DFT results

When W2VS3Se3 (Cm) (-3% biaxial strain in the (100) plane) is calculated with r2SCAN+D3(BJ), the a-axis lattice constant is 15.77 Å, the b is 3.146 Å, the c-axis lattice parameter is 7.128 Å, the calculated density is 7.595 g/cc, the average nearest-neighbor distance is 2.405 Å and the d_min(W–first shell) is 2.385 Å. When MgHg2Zn3Se6 (Pmm2) (2 GPa) is calculated with HSE, the a-axis lattice constant is 4.113 Å, the b is 4.118 Å, the c-axis lattice parameter is 17.59 Å, the calculated density is 6.105 g/cc, the average nearest-neighbor distance is 2.499 Å and the average of the 4 shortest interatomic distances from the Se site is 2.529 Å. When HgGeTe (P3m1) is calculated with r2SCAN+rVV10, the a-axis lattice constant is 4.135 Å, the calculated density is 8.204 g/cc and the average nearest-neighbor distance is 2.865 Å. When Lu2SSe2 (Immm) is calculated with r²SCAN, the a-axis lattice constant is 3.890 Å, the b is 5.567 Å, the c-axis lattice parameter is 12.02 Å, the calculated density is 6.891 g/cc, the average nearest-neighbor distance is 2.737 Å and the d_min(Lu–first shell) is 2.706 Å. We ran r²SCAN on Y7Ir2Te2 (Imm2) (+0.5% biaxial strain in the (010) plane) and found that its a-axis lattice constant is 3.987 Å, its b is 15.67 Å, its c-axis lattice parameter is 9.575 Å, its calculated density is 7.006 g/cc, its average nearest-neighbor distance is 2.953 Å and its d_min(Ir–first shell) is 2.861 Å. We ran GGA-PBEsol on Pb2HgSeTe2 (I4/mmm) and found that its a-axis lattice constant is 4.506 Å, its c-axis lattice parameter is 18.00 Å, its calculated density is 8.622 g/cc and its average nearest-neighbor distance is 2.836 Å. When Sr2UCu2S5 (C2/m) (+1% [001] uniaxial strain) is calculated with GGA-PBEsol, the a-axis lattice constant is 12.86 Å, the b is 3.895 Å, the c-axis lattice parameter is 9.256 Å, the calculated density is 5.608 g/cc, the average nearest-neighbor distance is 2.459 Å and the d_min(U–first shell) is 2.647 Å. In experiments on Ti3Ni4 (R-3), a = 11.24, c = 5.077 Å (diffraction). We ran r²SCAN on Ti3Ni4 (R-3) and found that its a-axis lattice constant is 11.16 Å, its c-axis lattice parameter is 5.010 Å, its calculated density is 6.976 g/cc, its average nearest-neighbor distance is 2.432 Å, its d_min(Ni–first shell) is 2.420 Å and its maximum first-shell Ni–neighbour separation r_max is 3.083 Å. When TiTaNbMo6 (P312) (-0.75% biaxial strain in the (0001) plane) is calculated with r²SCAN, the a-axis lattice constant is 7.680 Å, the c-axis lattice parameter is 2.832 Å, the calculated density is 10.30 g/cc, the average nearest-neighbor distance is 2.709 Å, the d_min(Mo–first shell) is 2.694 Å and the maximum first-shell Mo–neighbour separation r_max is 2.832 Å. When Ti4MnPd3 (P4/mmm) is calculated with r²SCAN, the a-axis lattice constant is 2.915 Å, the c-axis lattice parameter is 13.98 Å, the calculated density is 7.910 g/cc and the average nearest-neighbor distance is 2.668 Å. In the lab, unstrained Sb2SeTe2 (rhombohedral tetradymite, R-3m) shows a = 4.178, c = 29.896 Å (300 K, hexagonal setting, powder XRD). When tetradymite-type Sb2SeTe2 (-2% equibiaxial strain in (11-20)) is calculated with r2SCAN+D3(BJ), the a-axis lattice constant is 4.144 Å, the c-axis lattice parameter is 29.70 Å, the calculated density is 6.417 g/cc, the average nearest-neighbor distance is 2.958 Å, the d_min(Te–first shell) is 2.954 Å and the maximum first-shell Te–neighbour separation r_max is 2.976 Å. Measurements on MnSe (P-3m1) find a = 4.3 Å (film, 1 layer, low-temperature STM). Measurements on unstrained MnSe (cubic, Fm-3m) find a density of 5.45 g/cm³ (298 K). We ran r2SCAN+rVV10 on MnSe (P-3m1) (+2% equibiaxial strain in (0001)) and found that its a-axis lattice constant is 4.300 Å, its c-axis lattice parameter is 6.188 Å, its calculated density is 4.489 g/cc, its average nearest-neighbor distance is 2.546 Å, its d_min(Mn–first shell) is 2.546 Å and its maximum first-shell Mn–neighbour separation r_max is 3.131 Å. We ran PBE+U on Ca2Co2O5 (Cc) and found that its a-axis lattice constant is 15.88 Å, its b is 5.572 Å, its c-axis lattice parameter is 5.353 Å and its conventional unit cell angle β is 109.7 °. Experimentally, unstrained Nb3Si (A15, Pm-3n) has a = 5.091 Å. Experimentally, unstrained Nb3Si (Ni3P type) has a density of 7.3 g/cm³. When A15 Nb3Si (Pm-3n) (+1.2% biaxial strain in the (111) plane) is calculated with r²SCAN, the a-axis lattice constant is 5.116 Å, the calculated density is 7.612 g/cc, the average nearest-neighbor distance is 2.631 Å, the d_min(Nb–first shell) is 2.558 Å, the maximum first-shell Nb–neighbour separation r_max is 3.183 Å and the εzz (z normal to the (111) plane) is -1.191 %. When InMnVF6 (P312) (-2.4% [11-20] uniaxial strain) is calculated with r²SCAN, the a-axis lattice constant is 5.540 Å, the c-axis lattice parameter is 5.754 Å, the calculated density is 3.712 g/cc, the average nearest-neighbor distance is 2.050 Å, the d_min(V–first shell) is 1.930 Å and the maximum first-shell V–neighbour separation r_max is 1.979 Å. When Ga2Al2N3P (Cm) (+1% [001] uniaxial strain) is calculated with r²SCAN, the a-axis lattice constant is 12.31 Å, the b is 3.310 Å, the c-axis lattice parameter is 5.795 Å, the calculated density is 4.234 g/cc, the average nearest-neighbor distance is 1.982 Å and the d_min(N–first shell) is 1.918 Å. Experimentally, C10H2I2O2S2 (P21/c) has a = 4.168, b = 6.676 Å (single crystal, 93.1 K, single-crystal X-ray diffraction, on the paper's own axes). When C10H2I2O2S2 (P2_1/c) (3 GPa) is calculated with r2SCAN+D3(BJ), the a-axis lattice constant is 3.785 Å, the b is 6.569 Å, the c-axis lattice parameter is 20.32 Å, the calculated density is 3.138 g/cc, the average nearest-neighbor distance is 1.391 Å and the d_min(O–first shell) is 1.227 Å. When Sc4In3N7 (I4/mmm) (at 12 GPa) is calculated with r²SCAN, the a-axis lattice constant is 3.179 Å, the c-axis lattice parameter is 31.55 Å, the calculated density is 6.484 g/cc, the average nearest-neighbor distance is 2.207 Å, the d_min(In–first shell) is 2.248 Å and the maximum first-shell In–neighbour separation r_max is 2.310 Å. When Cu3AsS2Se2 (Fmm2) is calculated with r²SCAN, the a-axis lattice constant is 7.584 Å, the b is 7.702 Å, the c-axis lattice parameter is 10.79 Å, the calculated density is 5.138 g/cc, the average nearest-neighbor distance is 2.303 Å and the d_min(Se–first shell) is 2.399 Å. We ran r²SCAN on Hf2AlSi2 (Immm) and found that its a-axis lattice constant is 3.839 Å, its b is 5.558 Å, its c-axis lattice parameter is 7.751 Å, its calculated density is 8.837 g/cc and its average nearest-neighbor distance is 2.552 Å. We ran HSE on ordered Ba1.5Sr0.5MgSi2O7 (Cm) (+3% [010] uniaxial strain) and found that its a-axis lattice constant is 11.43 Å, its b is 11.96 Å, its c-axis lattice parameter is 5.299 Å, its calculated density is 4.056 g/cc, its average nearest-neighbor distance is 1.826 Å and its d_min(Ba–first shell) is 2.643 Å. In experiments on unstrained CuInS2 (chalcopyrite, I-42d), the density is 4.75 g/cm³. In experiments on unstrained CuInS2 (P-4m2), a = 3.932, c = 5.498 Å (single crystal, single-crystal X-ray diffraction). We ran HSE on CuAu-ordered CuInS2 (-0.8% equibiaxial strain in (001)) and found that its a-axis lattice constant is 3.913 Å, its c-axis lattice parameter is 5.578 Å, its calculated density is 4.715 g/cc, its average nearest-neighbor distance is 2.370 Å, its d_min(S–first shell) is 2.336 Å and its maximum first-shell S–neighbour separation r_max is 2.473 Å. Measurements on unstrained V3Ni (A15, Pm-3n) find a = 4.71 Å. We ran r²SCAN on Cr3Si-type V3Ni (-3% [111] uniaxial strain) and found that its a-axis lattice constant is 4.627 Å, its calculated density is 7.098 g/cc, its average nearest-neighbor distance is 2.375 Å, its d_min(Ni–first shell) is 2.561 Å, its maximum first-shell Ni–neighbour separation r_max is 2.612 Å and its average transverse strain is 1.028 %. When Fe7Ni3 (C2/m) is calculated with GGA-PBEsol, the a-axis lattice constant is 12.81 Å, the b is 3.442 Å, the c-axis lattice parameter is 4.997 Å, the calculated density is 8.706 g/cc, the average nearest-neighbor distance is 2.444 Å and the conventional unit cell angle β is 101.0 °.